At the revPBE level, TaIrSi2 in Pmn21 (remark: doubtful: it includes the strain energy of another functional's geometry) shows an enthalpy of formation of -0.37 eV per atom.
At the PBE level, Ni6PGaSn in P-6 shows an enthalpy of formation of -0.34 eV per atom.
At the r2SCAN+D4 level, Ga₃In₉Se₆TeS₅ in P31m, trigonal (remark: doubtful: it includes the strain energy of another functional's geometry) shows an enthalpy of formation of -0.66 eV per atom.
According to PBEsol, WNbTa₄CN₅ in Pm, monoclinic has an enthalpy of formation of -1.31 eV per atom.
According to RPBE, HgSr in Pm3̄m, cubic has an enthalpy of formation of -0.47 eV per atom.
According to PBE+D3(BJ), a two-dimensional (2D) nanosheet of SnZrSe₄ in P2/m, monoclinic (1 layer) has an enthalpy of formation of -0.69 eV per atom.
At the r2SCAN level, B2 HfRu in Pm-3m (remark: doubtful: it includes the strain energy of another functional's geometry) shows an enthalpy of formation of -0.86 eV per atom. In experiments on HfRu (Pm-3m), the formation enthalpy is -183.6 kJ/mol (calorimetry).
According to PBE+D3(BJ), Cs2Pb2Br3Cl3 in Fmmm has an enthalpy of formation of -1.61 eV per atom.